Simulation summary

LDA predicts that tetragonal CdAs2 (cadmium diarsenide) (space group I4_122) has a volume of 23.7 Å3/atom.
HSE06 gives monoclinic Na4Cu2I5Cl (space group C2/m) a conduction-band effective mass of 0.27 mₑ.
AM05 predicts that PtCoO2 (space group R-3m) (+3% uniaxial strain along [0001]) has an electronic DOS in a window of about ±0.2 eV centered on the Fermi energy of 0.299 states/eV per atom, an average Fermi velocity of 4.448 10⁵ m/s, a strain energy of 14.98 meV atom⁻¹ and a uniaxial stress (+ tensile, − compressive) of 15.06 GPa.
r2SCAN+D3(BJ)-ATM gives monoclinic MgZrGa6 (space group C2/m) (C2/m ordering) an electronic DOS in a window of about ±0.4 eV centered on the Fermi energy of 0.357 states/eV per atom.
r2SCAN predicts that hexagonal CdAl2HfO6 (space group P-6m2) (in the CdGa2HfO6 lattice) has an average nearest-neighbor distance ⟨dNN⟩ of 2.008 Å and a ⟨d⟩ from the Al site to its 6 NNs of 2.160 Å.
PBEsol gives trigonal ZrCo2Sb2 (space group P-3m1) a volume of 17.8 Å3/atom.
r2SCAN gives La2Ga2In2O (space group I4/mmm) a ρ_calc of 6.375 g/cc, an average nearest-neighbor distance ⟨dNN⟩ of 2.514 Å, a lattice constant a of 4.737 Å, a lattice parameter c of 15.39 Å and a ⟨d⟩ from the Ga site to its 2 NNs of 2.368 Å.
AM05 gives Ta4Cr3C7 (space group R3) (spins 120° order) (remark: doubtful: it includes the strain energy of another functional's geometry) a ΔE relative to the FM-initialised state of -44.59 meV per Cr atom.
MVS predicts that tungstenite (tungsten disulphide) (space group P6_3/mmc) has a conduction-band effective mass of 0.55 mₑ.
PBEsol gives orthorhombic Nb15Co (space group Cmmm) a B0 of 186 GPa.
HSE12s predicts that trigonal SiSb4Te7 (space group P-3m1) has a calculated bandgap of 0.43 eV.
AM05 predicts that tetragonal Tl2ZnSnSe4 (space group I-42m) has a conduction-band effective mass of 0.39 mₑ.
r2SCAN+D3(BJ)+SOC gives S2As2O9 (space group P21/c) (at 1 GPa) a calculated bandgap of 4.89 eV.
In experiments on unstrained MnB (Cmcm), the saturation moment per atom is 0.77 μB (10 K, vibrating-sample magnetometry). r2SCAN+SOC gives orthorhombic MnB (manganese monoboride) (space group Cmcm) ((001) biaxial strain, ε = +3%) a net magnetization of 1.06 μ_B/atom.
MVS predicts that Y2Ni8SiGe (space group Immm) has a calculated bandgap of 0.00 eV.
r2SCAN-L predicts that cubic Y3ScGa4 (space group Im-3m) has an electronic DOS in a window of about ±0.2 eV centered on the Fermi energy of 0.437 states/eV per atom.